Computed values

Crystal & Symmetry & Case & Functional & Remark & Bulk modulus [GPa] & experiment \\
\hline
zinc-blende HgTe & - & on the lattice of CdTe & GGA-PBEsol & - & 47 & unstrained HgTe (zincblende, F-43m): bulk modulus = 42.3 GPa \\
sperrylite (PtAs2) & - & - & PBE+D3(BJ) & - & 152 & bulk modulus = 224 GPa (cubic pyrite, powder, synchrotron X-ray diffraction in diamond anvil cell) \\
Pt3RuSiGe3 & #6 & - & PET-OMat-S (machine-learned potential) & - & 160 & - \\
V2SiC & #123 & - & r²SCAN & - & 198 & - \\
Mn2FeNi3 & #65 & - & MEAM (force field) & doubtful: it relaxed to a cell whose proportions differ from the given one's by over 8% & 167 & - \\
PtPd2NiSi4 & Pm & - & PET-OMat-S (machine-learned potential) & - & 155 & - \\
Sc6InN7 & #12 & - & MACE-MPA-0 (machine-learned potential) & - & 186 & - \\
wurtzite AlP & #186 & - & GFN1-xTB (tight binding) & - & 68 & AlP (F-43m): bulk modulus = 95 GPa \\
MgGeN2 & #160 & - & PET-MAD-S 1.6 (machine-learned potential) & - & 137 & - \\
CsNaPb2F6 & #146 & - & GGA-PBE & - & 32 & - \\
MgCu2-type CaAl2 & - & - & r²SCAN & - & 60 & bulk modulus = 47 GPa \\
BeZnSeTe & #25 & - & PBE+D3(BJ) & - & 27 & - \\
In6P5As & #8 & - & PET-OMAD-S (machine-learned potential) & - & 63 & - \\
In4AsP3 & #215 & - & RPBE & - & 53 & - \\
alpha-Ta & - & - & CHGNet 0.3.0 (machine-learned potential) & - & 195 & bulk modulus = 200 GPa \\
W2CrO9 & #164 & - & PET-OMAD-S (machine-learned potential) & - & 224 & - \\
W3Nb & Cmmm & - & MACE-MPA-0 (machine-learned potential) & - & 324 & - \\
PrB6 & Pm-3m & - & MACE-MPA-0 (machine-learned potential) & - & 198 & - \\
NbN & I41md & - & MACE-MPA-0 (machine-learned potential) & - & 355 & NbN (hexagonal epsilon, P63/mmc): bulk modulus = 373 GPa (ceramic, 300 K, ultrasonic measurements) \\
CdSnAs2 & #166 & - & PET-OMat-S (machine-learned potential) & - & 62 & - \\
InAl5P6 & #25 & - & GGA-PBEsol & - & 83 & - \\
Ga4P2AsSb & P-42m & - & MACE-MPA-0+D3(BJ) (machine-learned potential) & - & 74 & - \\
LiInSn2O6 & #25 & - & MACE-MPA-0+D3(BJ) (machine-learned potential) & - & 94 & - \\
pyrite-type ZnSe2 & - & - & WC & - & 77 & - \\